Au3RhCl6 (C2/m) by r2SCAN+rVV10 → net magnetic moment 0.00 μB/atom
hexagonal FeCl2 (iron chloride) (P-6m2) by r2SCAN+rVV10 → largest atomic moment 3.56 μB, magnetisation 0.00 T, lead of parallel spins over the best other order -1.3 meV per magnetic atom; vs observed: FeCl2 (CdCl2 type, R-3m): ordered moment 4.5 μB (for Fe, extrapolated to 0 K); FeCl2 (phase not stated): saturation magnetisation 0.758 T (single crystal, along c, 1.3 K, field-induced saturation of a metamagnet)
orthorhombic CsCuSe4 (cesium copper selenide) (P2_12_12_1) by DFT (r2SCAN) → energy given off on taking up O2 2.77 eV per molecule, mass that the first step takes up as O2 6.2 %
tetragonal Ba4Sb2O (I4mm) by r2SCAN+rVV10 → formation energy -1.81 eV/atom
Nd(OH)2Cl (P21/m) by DFT (r2SCAN) → formation energy -2.29 eV/atom
tetragonal intermetallic Sc2Pt2In (P4/mbm) by DFT (r2SCAN) → formation energy -1.14 eV/atom
YbCoGa5 (P4/mmm) by DFT (r2SCAN) → volume 16.5 Å³/atom; vs observed: volume 16.87 Å³/atom (298 K, diffraction)
BaPtSb (P63/mmc) by DFT (r2SCAN) → net magnetic moment 0.00 μB/atom
rhombohedral Y3MgB5 (yttrium magnesium boride) (R-3m) by DFT (r2SCAN) → net magnetic moment 0.00 μB/atom
hexagonal U3CuSb5 (uranium copper antimonide) (P6_3/mcm) by r2SCAN+rVV10 → volume 24.7 Å³/atom
monoclinic AgMnF4 (silver manganese fluoride) (P2_1/c) by DFT (r2SCAN) → formation energy -2.32 eV/atom
NpNiSi (Pnma) by DFT (r2SCAN) → formation energy -0.66 eV/atom
rhombohedral Cs3Sb2Cl9 (R3m) by r2SCAN+rVV10 → formation energy -1.71 eV/atom
orthorhombic CsTe (cesium telluride) (Immm) by DFT (r2SCAN) → net magnetic moment 0.00 μB/atom
rhombohedral Co2In2Cr7S16 (cobalt indium chromium sulfide) (R3m) by DFT (r2SCAN) → density 3.99 g/cm³, energy above competing phases 16 meV/atom, cohesive energy 4.09 eV/atom
MnSn(BO3)2 (R-3) by r2SCAN+U → spin polarisation of a current along its best direction 0.0 %, largest altermagnetic splitting 0.00 eV, mean altermagnetic splitting 0.000 eV
tetragonal ScAsS (P4/nmm) by DFT (r2SCAN) → formation energy -1.51 eV/atom
monoclinic Na2HfSe3 (sodium hafnium selenide) (C2/m) by DFT (r2SCAN) → formation energy -1.54 eV/atom
monoclinic AgFe3O6 (silver iron oxide) (C2/m) by r2SCAN+U → formation energy -1.16 eV/atom
tetragonal intermetallic BaMnGa (P4/nmm) by DFT (r2SCAN) → calculated band gap 0.00 eV
hexagonal intermetallic FeBe2 (P-62m) by DFT (PBE) → net magnetic moment 0.00 μB/atom; vs observed: FeBe2 (P63/mmc): net moment 0.647 μB/atom (at 5 K, by magnetisation measurements)
trigonal Mn(OH)3 (P3) by r2SCAN+rVV10 → formation energy -1.43 eV/atom; vs observed: Mn(OH)3 (phase not stated): formation enthalpy -212 kcal/mol (298 K, precipitated)
cubic ZnZrF6 (zinc zirconium fluoride) (Fm-3m) by DFT (PBE) → density 3.32 g/cm³, energy above competing phases -41 meV/atom, cohesive energy 5.00 eV/atom
monoclinic PbCuNiF6 (lead copper nickel fluoride) (P2_1) by DFT (r2SCAN) → net magnetic moment 0.00 μB/atom
tetragonal Bi2HfO4Br2 (I4/mmm) by r2SCANh → volume 18.0 Å³/atom
tetragonal CsAgTe2 (cesium silver telluride) (I4/mmm) by DFT (r2SCAN) → density 5.67 g/cm³, energy above competing phases 33 meV/atom, cohesive energy 2.63 eV/atom, states at Fermi level 0.46 per eV per atom
monoclinic NaLiTiO3 (sodium lithium titanium oxide) (C2/c) by hybrid DFT (HSE06) → calculated least direct gap 4.12 eV, density 3.63 g/cm³
rhombohedral Ca2Rh3O8 (calcium rhodium oxide) (R-3m) by DFT (r2SCAN) → calculated band gap 0.00 eV
cubic Cs2BiTaO6 (cesium bismuth tantalum oxide) (Fm-3m) by DFT (r2SCAN) → formation energy -1.86 eV/atom
monoclinic Re2Co2BeSi (rhenium cobalt beryllium silicide) (C2/m) by DFT (r2SCAN) → volume 11.0 Å³/atom
CaLaSi (I4/mmm) by DFT (r2SCAN) → density 3.94 g/cm³, energy above competing phases 68 meV/atom, cohesive energy 4.12 eV/atom, states at Fermi level 0.35 per eV per atom
tetragonal LiMn4P3 (lithium manganese phosphide) (I-4m2) by r2SCAN+rVV10 → formation energy -0.56 eV/atom